Calculated properties

We ran DFT-HSE06 on the scandium sulfide Sc₄S (space group R-3m) and found that its C33 is 143.7 GPa, its C44 is 21.92 GPa, its Poisson's ratio (Hill) is 0.349, its longitudinal sound speed in the polycrystalline material is 5.561 km/s, its vt (polycrystal) is 2.680 km/s and its Debye temperature derived from elastic moduli is 316.5 K.
When the strontium barium copper arsenide SrBaCu₂As₂ (space group P-3m1) is calculated with DFT-PBEsol, the C33 is 85.73 GPa, the C44 is 37.75 GPa, the Poisson's ratio (Hill) is 0.233, the longitudinal sound speed in the polycrystalline material is 4.375 km/s, the vt (polycrystal) is 2.581 km/s and the Debye temperature derived from elastic moduli is 300.0 K.
We ran vdW-DF2 on the rhodium scandium aluminum sulfide RhScAl₂S₆ (space group R-3) and found that its C33 is 104.9 GPa, its C44 is 38.65 GPa, its max. Γ phonon freq. (computed cell) is 348.3 cm-1, its E_mix (ref. RhAl₃S₆ and RhSc₃S₆, both R-3) is 23.04 meV atom⁻¹, its Poisson's ratio (Hill) is 0.255 and its longitudinal sound speed in the polycrystalline material is 6.117 km/s.
When Zr4PdAu (space group I422) is calculated with DFT (LDA), the C33 is 236.7 GPa, the C44 is 40.36 GPa, the Poisson's ratio (Hill) is 0.400, the longitudinal sound speed in the polycrystalline material is 4.521 km/s, the vt (polycrystal) is 1.848 km/s and the Debye temperature derived from elastic moduli is 231.2 K.
We ran DFT-PBEsol on intermetallic TiAgAu (space group I4mm) and found that its C33 is 258.0 GPa, its C44 is 78.60 GPa and its maximum site-projected spin moment is 0.303 Bohr magnetons.
When the potassium magnesium rhodium chloride KMgRhCl₆ (space group P312) is calculated with BEEF-vdW, the C33 is 21.69 GPa, the C44 is 9.22 GPa, the Poisson's ratio (Hill) is 0.292, the longitudinal sound speed in the polycrystalline material is 3.716 km/s, the vt (polycrystal) is 2.015 km/s and the Debye temperature derived from elastic moduli is 222.1 K.
When Cu2HgPbTe4 (space group I-42m) is calculated with DFT-PBEsol, the C33 is 62.39 GPa, the C44 is 21.70 GPa, the Poisson's ratio (Hill) is 0.354, the longitudinal sound speed in the polycrystalline material is 3.112 km/s, the vt (polycrystal) is 1.479 km/s and the Debye temperature derived from elastic moduli is 158.9 K.
When B₅Al₂P₄As₃ (space group R3m) is calculated with DFT-PBEsol, the C33 is 285.0 GPa, the C44 is 40.44 GPa, the Poisson's ratio (Hill) is 0.273, the Vickers hardness predicted by an empirical model is 9.121 GPa, the longitudinal sound speed in the polycrystalline material is 7.229 km/s and the vt (polycrystal) is 4.037 km/s.
We ran DFT-PBEsol on HfZr3Pd2 (space group P4mm) and found that its C33 is 161.7 GPa, its C44 is 71.28 GPa, its Poisson's ratio (Hill) is 0.331, its longitudinal sound speed in the polycrystalline material is 4.673 km/s, its vt (polycrystal) is 2.350 km/s and its Debye temperature derived from elastic moduli is 292.7 K.
When intermetallic TaGaAl₂ (space group I4/mmm) is calculated with DFT-PBEsol, the C33 is 296.0 GPa, the C44 is 101.1 GPa, the intraband plasma frequency ωp (isotropic average) is 2.326 eV, the ωp (basal plane) is 2.423 eV, the bare c-axis plasma frequency ωp,c is 2.117 eV and the directionally averaged resistivity–mean free path product is 49.79 10⁻¹⁶ Ω m².
We ran DFT-HSE06 on the cobalt platinum palladium silicide Co₂PtPdSi₂ (space group P4mm) and found that its C33 is 386.1 GPa, its C44 is 74.21 GPa, its Poisson's ratio (Hill) is 0.339, its longitudinal sound speed in the polycrystalline material is 5.631 km/s, its vt (polycrystal) is 2.777 km/s and its Debye temperature derived from elastic moduli is 401.4 K.
We ran DFT-PBEsol on intermetallic Ti₃Mo₂Rh (space group P4/mmm) and found that its C33 is 317.6 GPa, its C44 is 42.47 GPa, its intraband plasma frequency ωp (isotropic average) is 5.628 eV, its ωp (basal plane) is 6.209 eV, its bare c-axis plasma frequency ωp,c is 4.233 eV and its directionally averaged resistivity–mean free path product is 7.387 10⁻¹⁶ Ω m².
When the cobalt nickel phosphide CoNiP (space group P4/nmm) is calculated with DFT-HSE06, the C33 is 464.3 GPa, the C44 is 65.94 GPa, the Poisson's ratio (Hill) is 0.324, the longitudinal sound speed in the polycrystalline material is 6.693 km/s, the vt (polycrystal) is 3.414 km/s and the Debye temperature derived from elastic moduli is 515.6 K.
We ran DFT (LDA) on the yttrium zirconium boride YZrB₄ (space group P6/mmm) and found that its C33 is 412.7 GPa, its C44 is 223.1 GPa, its Poisson's ratio (Hill) is 0.136, its longitudinal sound speed in the polycrystalline material is 9.260 km/s, its vt (polycrystal) is 6.013 km/s and its Debye temperature derived from elastic moduli is 893.3 K.
We ran DFT-PBEsol on SrYPt2Ga2 (space group P-3m1) and found that its C33 is 84.53 GPa, its C44 is 27.32 GPa, its intraband plasma frequency ωp (isotropic average) is 5.049 eV, its ωp (basal plane) is 5.805 eV, its bare c-axis plasma frequency ωp,c is 3.012 eV and its directionally averaged resistivity–mean free path product is 12.65 10⁻¹⁶ Ω m².
When the strontium palladium phosphide SrPdP (space group P6₃/mmc) is calculated with DFT-PBEsol, the C33 is 106.5 GPa, the C44 is 33.40 GPa, the Poisson's ratio (Hill) is 0.308, the longitudinal sound speed in the polycrystalline material is 4.767 km/s, the vt (polycrystal) is 2.512 km/s and the Debye temperature derived from elastic moduli is 301.0 K.
We ran DFT-PBEsol on Zn2BC2 (space group I4/mmm) and found that its C33 is 421.8 GPa, its C44 is 25.57 GPa, its Poisson's ratio (Hill) is 0.369, its longitudinal sound speed in the polycrystalline material is 6.059 km/s, its vt (polycrystal) is 2.763 km/s and its Debye temperature derived from elastic moduli is 424.9 K.
We ran DFT-PBEsol on Mg2AlBiO6 (space group R3) and found that its C33 is 231.8 GPa, its C44 is 74.28 GPa, its Poisson's ratio (Hill) is 0.262, its longitudinal sound speed in the polycrystalline material is 6.643 km/s, its vt (polycrystal) is 3.770 km/s and its Debye temperature derived from elastic moduli is 565.2 K.
When intermetallic Mg₃Sc₂Fe (space group P4/mmm) is calculated with DFT-HSE06, the C33 is 60.97 GPa, the C44 is 52.78 GPa, the Poisson's ratio (Hill) is 0.220, the longitudinal sound speed in the polycrystalline material is 6.039 km/s, the vt (polycrystal) is 3.620 km/s and the Debye temperature derived from elastic moduli is 436.4 K.
When the strontium gold hydride SrAuH₃ (space group R3m) is calculated with DFT (LDA) (remark: doubtful: it relaxed to a cell whose proportions differ from the given one's by over 8%), the C33 is 53.82 GPa, the C44 is 10.71 GPa, the Poisson's ratio (Hill) is 0.305, the longitudinal sound speed in the polycrystalline material is 2.994 km/s, the vt (polycrystal) is 1.584 km/s and the Debye temperature derived from elastic moduli is 225.0 K.
We ran DFT-PBEsol on intermetallic Mg₂Pt₅Cu (space group I4/mmm) and found that its C33 is 255.6 GPa, its C44 is 113.6 GPa, its Poisson's ratio (Hill) is 0.307, its longitudinal sound speed in the polycrystalline material is 4.500 km/s, its vt (polycrystal) is 2.374 km/s and its Debye temperature derived from elastic moduli is 323.1 K.
When ordered Ge₀.₂₅Si₀.₇₅ (space group P-6m2) is calculated with DFT-r2SCAN, the C33 is 216.2 GPa, the C44 is 52.43 GPa, the Poisson's ratio (Hill) is 0.208, the Vickers hardness predicted by an empirical model is 9.994 GPa, the longitudinal sound speed in the polycrystalline material is 7.549 km/s and the vt (polycrystal) is 4.585 km/s.
When the cesium cadmium oxide Cs₂CdO₂ (space group I4/mmm) is calculated with DFT-PBEsol, the C33 is 57.43 GPa, the C44 is 7.64 GPa, the Poisson's ratio (Hill) is 0.337, the longitudinal sound speed in the polycrystalline material is 2.713 km/s, the vt (polycrystal) is 1.347 km/s and the Debye temperature derived from elastic moduli is 149.4 K.
When Ti2RhPtAl2 (space group P-6m2) is calculated with DFT-HSE06, the C33 is 256.3 GPa, the C44 is 10.09 GPa, the Poisson's ratio (Hill) is 0.407, the longitudinal sound speed in the polycrystalline material is 5.135 km/s, the vt (polycrystal) is 2.035 km/s and the Debye temperature derived from elastic moduli is 279.6 K.
When LuScO₂S (space group P4mm) is calculated with DFT-PBEsol, the C33 is 165.9 GPa, the C44 is 11.27 GPa and the Poisson's ratio (Hill) is 0.360.
When Zr2GaSb3 (space group P-4m2) is calculated with DFT-PBEsol, the C33 is 197.9 GPa, the C44 is 66.39 GPa, the Poisson's ratio (Hill) is 0.216, the longitudinal sound speed in the polycrystalline material is 5.015 km/s, the vt (polycrystal) is 3.017 km/s and the Debye temperature derived from elastic moduli is 355.2 K.
When the cadmium hafnium antimonide CdHfSb (space group P4/nmm) is calculated with DFT-PBEsol, the C33 is 172.0 GPa, the C44 is 33.69 GPa, the Poisson's ratio (Hill) is 0.304, the longitudinal sound speed in the polycrystalline material is 3.650 km/s, the vt (polycrystal) is 1.936 km/s and the Debye temperature derived from elastic moduli is 227.4 K.
When the titanium nickel boride TiNi₂B₂ (space group I4/mmm) is calculated with DFT-PBEsol, the C33 is 472.5 GPa, the C44 is 168.5 GPa, the intraband plasma frequency ωp (isotropic average) is 4.914 eV, the ωp (basal plane) is 3.976 eV, the bare c-axis plasma frequency ωp,c is 6.388 eV and the directionally averaged resistivity–mean free path product is 8.771 10⁻¹⁶ Ω m².
When La2Au2SbP (space group P3m1) is calculated with DFT-PBEsol, the C33 is 99.97 GPa, the C44 is 45.39 GPa, the Poisson's ratio (Hill) is 0.303, the longitudinal sound speed in the polycrystalline material is 3.848 km/s, the vt (polycrystal) is 2.045 km/s and the Debye temperature derived from elastic moduli is 235.9 K.
When the copper gallium bromide CuGaBr₄ (space group I-4) is calculated with DFT-PBEsol, the C33 is 21.39 GPa, the C44 is 11.01 GPa, the longitudinal sound speed in the polycrystalline material is 2.002 km/s, the vt (polycrystal) is 1.236 km/s and the Debye temperature derived from elastic moduli is 132.2 K.
We ran DFT-PBEsol on Cd₂SiTe₄ (space group I-42m) and found that its C33 is 32.06 GPa, its C44 is 18.94 GPa, its Poisson's ratio (Hill) is 0.295, its longitudinal sound speed in the polycrystalline material is 2.765 km/s, its vt (polycrystal) is 1.490 km/s and its Debye temperature derived from elastic moduli is 154.0 K.
We ran DFT-r2SCAN on WC-type niobium nitride (space group P-6m2) (pressure: 5 GPa) and found that its C33 is 842.6 GPa, its C44 is 238.5 GPa, its Poisson's ratio (Hill) is 0.227, its longitudinal sound speed in the polycrystalline material is 8.971 km/s, its vt (polycrystal) is 5.331 km/s and its Debye temperature derived from elastic moduli is 797.5 K. Measurements on NbN (hexagonal epsilon-NbN, P63/mmc) at ambient pressure find a Poisson's ratio of 0.272 (ceramic, 300 K, ultrasonic interferometry), a longitudinal speed of sound of 8.77 km/s (ceramic, 300 K, ultrasonic interferometry) and a transverse speed of sound of 4.91 km/s (ceramic, 300 K, ultrasonic interferometry). Measurements on NbN (phase not stated) at ambient pressure find a Debye temperature of 309 K.